Calculated properties

According to B3PW91, C$_{4}$H$_{9}$NO$_{4}$Se in Pc (at 4.5 GPa) has a calculated band gap of 5.19 eV.
According to PBEsol+U, LaMnO$_{6}$Sb in P312 (+2% biaxial strain in the (0001) plane) has a calculated band gap of 2.06 eV.
At the hybrid DFT (HSE06) level, NiSi$_{3}$Ta in Cmmm shows a calculated band gap of 0.00 eV.
According to PBEsol+D3(BJ), wurtzite-derived Mg$_{2}$N$_{3}$Sb in Cmc2$_{1}$ has a calculated band gap of 1.45 eV.
At the OFR2 level, B$_{4}$Ni in R$\bar{3}$m (-1.6% biaxial strain in the (0001) plane) shows a calculated band gap of 0.00 eV.
At the hybrid DFT (HSE06) level, BiMoN$_{2}$ in R$\bar{3}$m shows a calculated band gap of 0.00 eV.
At the r2SCAN+SOC level, Ba2ZnGa in Imm2 shows a calculated band gap of 0.00 eV.
According to hybrid DFT (HSE06), rutile O$_{2}$W in P4$_{2}$/mnm (at 3 GPa) has a calculated band gap of 0.00 eV.
According to r2SCAN+D3(BJ)-ATM, As$_{3}$Ba$_{2}$Pd$_{2}$Pt$_{2}$ in I$\bar{4}$m2 (on the lattice of Ba2Pt2Pd2P3) has a calculated band gap of 0.00 eV.
At the r2SCAN50 level, chalcopyrite As$_{2}$SnZn shows a calculated band gap of 2.71 eV. In the lab, As2SnZn (I-42d) shows a band gap of 0.7 eV (polycrystal, thermal gap from Arrhenius slope of high-temperature conductivity).
According to r2SCAN+D4, Bi$_{2}$GaS$_{6}$Sb in R3m has a calculated band gap of 0.84 eV.
According to sX-LDA, wurtzite HgSe in P63mc has a calculated band gap of 0.00 eV. As measured, HgSe (F-43m) has a band gap of 0.0 eV (zero-gap material).